First-principles data

FeGeO₃ clinopyroxene by TASK -> net magnetization 0.8 μB/atom
Co2Ag2Cu, (001) film, about 11 Å thick (on the ordered crystal's own axes) by PBEsol -> net magnetization 0.7 μB/atom
CrAg₈ [I4/mmm, No. 139] by r2SCAN -> net magnetization 0.5 μB/atom
Mn2FeSn [F-43m] by HISS -> net magnetization 2.7 μB/atom; vs experimental value: Mn2FeSn (alloy, P63/mmc): saturation moment per atom = 1.045 μB (5 K, neutron powder diffraction)
Ir2Co4Pt [Imm2], (100) surface, 5.2 Å film by LDA -> net magnetization 1.0 μB/atom
EuGa [C2/m, No. 12] by HISS -> net magnetization 3.5 μB/atom
IrCo₂Ni [P-6m2, No. 187] by LDA -> net magnetization 1.1 μB/atom
Bi₂InSbTe₆, (010)-oriented film, roughly 10 angstroms thick, using the ordered phase's crystallographic axes, outermost antimony atoms replaced by vanadium by HISS -> net magnetization 0.2 μB/atom
CaCo₂Sn₂ (100) [I4/mmm, No. 139], t_film = 6.3 Å by r2SCAN -> net magnetization 0.7 μB/atom
HNiOCl [P63mc], (11-20) surface, 5.0 Å film by r2SCAN+rVV10 -> net magnetization 0.5 μB/atom
MnNb₂S₆ [C2/m, No. 12] by r2SCAN (remark: not the ground state) -> net magnetization 0.3 μB/atom
UPtAl [P-62m] by LDA -> net magnetization 0.6 μB/atom; vs experimental value: net moment = 0.46 μB/atom (at a low temperature, from the magnetisation, on a single crystal)
CoNi₅Cu₁₀ [Cmmm, No. 65] by PBEsol -> net magnetization 0.2 μB/atom
W₂TiVO₈ (010) [Imm2, No. 44], t_film = 10.1 Å by HSE06 -> net magnetization 0.2 μB/atom
CmCd₃O₄ [Pm-3m, No. 221] by PBEsol -> net magnetization 0.9 μB/atom
Mg2V3O8 [C2/m], (100) surface, 9.8 Å film by HISS -> net magnetization 0.2 μB/atom
Fe3Co3Pt [I4mm] by PBEsol (remark: doubtful: the cells may differ in a second way, such as a distortion that only some of them made, so their differences needn't come from the stated change) -> net magnetization 1.9 μB/atom
FePt₃ [I4/mmm, No. 139] by r2SCAN -> net magnetization 1.1 μB/atom; vs experimental value: FePt3 (disordered fcc, Fm-3m): saturation moment per atom = 1 μB (disordered by cold working, low temperature)
KOsOCl₄ [P-1, No. 2] by HSE06+D3(BJ) -> net magnetization 0.1 μB/atom
CoOsF₆ (11-20) [R-3, No. 148], t_film = 7.8 Å by r2SCAN+rVV10 -> net magnetization 0.8 μB/atom
Cs4IrO4 [C2/m] by PBEsol+SOC -> net magnetization 0.3 μB/atom
TiCo5Al4 [P4/mmm] by PBEsol -> net magnetization 0.0 μB/atom
NiSeO₃ (100) [Pnma, No. 62], t_film = 8.8 Å by PBEsol (remark: not the ground state) -> net magnetization 0.4 μB/atom
ZrMn₆Ge₆ (10-11) [P6/mmm, No. 191], t_film = 3.8 Å by PBEsol -> net magnetization 1.2 μB/atom